| formula | space group | method | remark | atomic volume [Å³/atom] | lab value |
|---|---|---|---|---|---|
| beryllium | P6₃/mmc, #194 | revPBE+D3 | - | 7.1 | volume 8.11 Å³/atom (diffraction) |
| SrIn2As2 | P63/mmc | optB88-vdW | - | 29.0 | - |
| rock-salt KBr | Fm-3m | SCAN | - | 35.4 | volume 35.94 Å³/atom (diffraction) |
| tolbachite (CuCl2) | C2/m | RPBE | - | 38.9 | volume 21.92 Å³/atom (diffraction) |
| K₂AgIn₃Se₆ | C2/c, #15 | revPBE+D3 | - | 29.7 | volume 29.69 Å³/atom (293 K, diffraction) |
| Be₃Al₂Si₆O₁₈ beryl | - | r2SCANh | - | 11.6 | volume 11.63 Å³/atom (diffraction) |
| zinc arsenide | P4₂/nmc, #137 | MS2 | - | 19.7 | volume 20.33 Å³/atom (diffraction) |
| ScAu₂ | I4/mmm, #139 | revPBE+D3 | - | 17.6 | - |
| B2 ScAg | Pm-3m | r2SCAN+rVV10 | - | 19.7 | volume 19.86 Å³/atom (diffraction) |
| Cs₂HgSn₃S₈ | P2₁2₁2₁, #19 | r2SCAN0 | - | 32.0 | volume 30.25 Å³/atom (293 K, diffraction) |
| ZrGeO4 | I41/a | vdW-DF2 | - | 11.3 | volume 10.41 Å³/atom (diffraction) |
| Ru3Sn7 | Im-3m | rev-vdW-DF2 | - | 20.9 | volume 20.46 Å³/atom (293 K, diffraction) |
| NiSO4·H2O | C2/c | PBE+D3 | D3 may have made this false | 9.6 | volume 9.49 Å³/atom (113 K, diffraction) |
| hexagonal La2O2S | P-3m1 | HSE06 hybrid DFT | - | 19.6 | volume 19.70 Å³/atom (diffraction) |
| chalcopyrite silver aluminum sulfide | I4̄2d, #122 | DFT (PBEsol) | - | 20.7 | volume 20.80 Å³/atom (diffraction) |
| Heusler LiPd₂Ge | Fm3̄m, #225 | r2SCANh | - | 13.6 | - |
| Aurivillius-phase strontium bismuth niobate | Cmc2₁, #36 | HSEsol | - | 13.5 | volume 13.53 Å³/atom (diffraction) |
| zircon-type LuVO4 | I41/amd | HSEsol | - | 12.5 | volume 12.80 Å³/atom (298 K, diffraction) |
| lanthanum copper oxysulfide | P4/nmm, #129 | r2SCAN meta-GGA | - | 16.9 | volume 17.00 Å³/atom (diffraction) |
| antiferroelectric orthorhombic lead hafnate | - | r2SCANh | - | 14.0 | volume 14.12 Å³/atom (diffraction) |
| A15 V3Ir | Pm-3n | r2SCAN-L | - | 13.6 | volume 13.70 Å³/atom (diffraction) |
| Ruddlesden–Popper Sr₃Ti₂O₇ | - | r2SCANh | - | 12.8 | volume 12.92 Å³/atom (diffraction) |
| Cu3SbSe4 | I-42m | DFT (PBE) | - | 23.4 | volume 22.59 Å³/atom (diffraction) |
| thorium sesquisulfide | Pnma, #62 | B3LYP | - | 24.5 | volume 23.61 Å³/atom (diffraction) |
| yttrium orthoaluminate | Pnma, #62 | B3LYP | - | 10.4 | YAlO3 (P63/mmc): volume 12.34 Å³/atom (diffraction) |
| InSb2Se4Br | C2/m | DFT (PBEsol) | - | 26.9 | volume 27.35 Å³/atom (293 K, diffraction) |
| LaPdBi | F4̄3m, #216 | r2SCAN+rVV10 | - | 27.2 | - |
| double perovskite Ca₂AlTaO₆ | - | DFT-LDA | - | 10.7 | - |
| OsO4 | C2/c | revPBE | it relaxed far from the starting structure | 36.1 | OsO4 (C2): volume 16.43 Å³/atom (diffraction) |
| CrCl3 | C2/m | SCAN | - | 23.2 | CrCl3 (P3212): volume 22.60 Å³/atom (diffraction) |
| C15 HfCo2 | Fd-3m | vdW-DF2 | - | 14.4 | volume 13.68 Å³/atom (diffraction) |
| CaFeSi₂O₆ | C2/c, #15 | HSE06+D3 | - | 11.1 | volume 11.27 Å³/atom (diffraction) |